With WC, we obtain for an atomically thin sheet of gallium(III) chloride a conduction band minimum below the vacuum level of 3.93 eV.
Calculations on PbSrAsBr (Pmm2) with PET-MAD-S 1.6+D3(BJ) (machine-learned potential) yield a wavenumber of the lowest-lying optical phonon at the Brillouin zone centre (negative if imaginary) of -34.29 cm⁻¹.
With PBE, we obtain for indium gallium zinc oxide (R3m) (+1.5% biaxial strain in the (0001) plane) a lattice strain Δd/d0 of the (0001) planes of -1.425 %.
With PBE+D3(BJ), we obtain for ordered Sn0.5Ge0.5P (R3m) a calculated Eg of 0.31 eV.
Calculations on NiTiSb (F-43m) (on the lattice of NiMnSb) with PW91 yield a net magnetic moment μ of 0.00 Bohr magnetons per atom.
Calculations on AlTi6SiC4 (P-6m2) (+3% biaxial strain in the (0001) plane) with MACE-MPA-0 (machine-learned potential) yield a total energy per atom referenced to zero strain of 27.39 meV/atom and an average in-plane stress (tensile positive) of 11.08 GPa.
Calculations on ordered PbHf0.5Zr0.5O3 (P4mm) with r2SCAN yield a mean atomic volume of 14.4 Å3/atom.
With SevenNet-0+D3(BJ) (machine-learned potential), we obtain for ZnSc2SiO6 (P21/c) (+1.5% shear strain between [100] and [010]) a total energy per atom referenced to zero strain of 0.535 meV/atom and a shear stress τ of 1.156 GPa.
With PBEsol, we obtain for NbSrO3 (Pm-3m) (on the lattice of SrFeO3) (remark: doubtful) a density of states within about 0.2 eV of the Fermi energy of 0.187 states/eV per atom.
With MACE-MPA-0 (machine-learned potential), we obtain for ScInO3 (P3m1) (-1.2% biaxial strain in the (11-20) plane) a total energy per atom referenced to zero strain of 2.124 meV/atom and an average in-plane stress (tensile positive) of -2.339 GPa.
Calculations on Hg2ZnTe3 (C2) (+1% uniaxial strain along [100]) with PBE yield a d_max from Te to its first coordination shell of 2.773 Å and a mean strain normal to the load axis of -0.545 %.
Calculations on ordered GaP0.5As0.5 (Cm) with PET-OMat-S+D3(BJ) (machine-learned potential) yield a mean atomic volume of 21.5 Å3/atom.
Calculations on β-GaSe (P63/mmc) with PBEsol+D3 yield a mean atomic volume of 23.8 Å3/atom. Measurements on it find a volume of 24.24 Å³/atom (diffraction).
Calculations on Pb3Zn (P63/mmc) with revPBE yield an E_f of 0.11 eV/atom.
With r2SCAN, we obtain for ordered K1.5Li1.5P0.5As0.5 (R3m) (remark: doubtful) a harmonic mean of the directional hole effective masses of 1.879 m₀.
With PBE, we obtain for cubic titania (Fm-3m) a wavenumber of the lowest-lying optical phonon at the Brillouin zone centre (negative if imaginary) of -84.84 cm⁻¹, an orientationally averaged electronic relative permittivity εr,∞ of 10.11, a static refractive index n(0) averaged over directions of 3.180 and a ne − no of 0.000. Experiment gives TiO2 (anatase, I41/amd) a refractive index of 2.5612 (at 589.3 nm). Experiment gives TiO2 (rutile, P42/mnm) an electronic permittivity of 7.37 (weighted mean over directions) and a size of the birefringence of 0.287 (at 589 nm).
With PET-OMat-S (machine-learned potential), we obtain for KLiSnN2 (P-4m2) (-1% biaxial strain in the (100) plane) a mean atomic volume of 17.4 Å3/atom.
With PET-OMat-S (machine-learned potential), we obtain for Al9Nb2TaTi4 (Pmmm) (remark: without LO-TO splitting) a highest-frequency Γ mode without LO–TO splitting of 328 cm⁻¹.
Calculations on CSi3O8 (P3m1) with PBEsol yield an electron effective mass of 0.61 m₀.
With r2SCAN, we obtain for PtSn2ZrS8 (C2/m) a mean atomic volume of 22.9 Å3/atom.
With r2SCAN, we obtain for AuNaC2N2 (R-3) (at 7.5 GPa) (remark: doubtful) a harmonic mean of the directional hole effective masses of 0.131 m₀.
Calculations on Sn2Co3Mn3 (Amm2) (-2% biaxial strain in the (001) plane) with PBE yield a net magnetic moment μ of 1.31 Bohr magnetons per atom.
With MACE-MPA-0 (machine-learned potential), we obtain for Al6NiCoRu4 (Cmmm) (+2% biaxial strain in the (001) plane) a mean atomic volume of 13.4 Å3/atom.
Calculations on NiPt2IrSi4 (Pm) with PBEsol yield an E_f of -0.72 eV/atom.
Calculations on Y4As2Se3 (P-6m2) with MACE-MPA-0+D3(BJ) (machine-learned potential) yield a single-crystal elastic constant C44 of 10.48 GPa, a VRH Poisson's ratio of 0.367, a polycrystalline longitudinal sound velocity of 3.743 km s⁻¹, a polycrystalline shear wave velocity of 1.715 km s⁻¹ and a Debye temperature ΘD from the average sound velocity of 191.7 K.
With TASK, we obtain for SrGa2As2 (P21/c) (-3% biaxial strain in the (001) plane) (remark: doubtful: the k-points may have missed a band edge, or a crossing of bands) a calculated Eg of 1.88 eV.
With PBE, we obtain for KLaMoO4 (I4mm) an E_f of -2.35 eV/atom.
Calculations on ordered W0.5Mo0.5S2 (C2/m) (at 3 GPa) with r2SCAN+rVV10 yield a harmonic mean of the directional hole effective masses of 0.566 m₀.
Calculations on ordered TiS1.5Te0.5 (P3m1) with PBE+D3(BJ) yield a mean atomic volume of 20.0 Å3/atom.
Calculations on NbVLi2O6 (R-3) with PBEsol yield an E_f of -2.47 eV/atom.
Calculations on BaK2S2 (P-3m1) with PBEsol yield an electron effective mass of 0.32 m₀.
With PBEsol, we obtain for an atomically thin sheet of W3S5Te (remark: doubtful) a VBM depth below vacuum of 5.15 eV.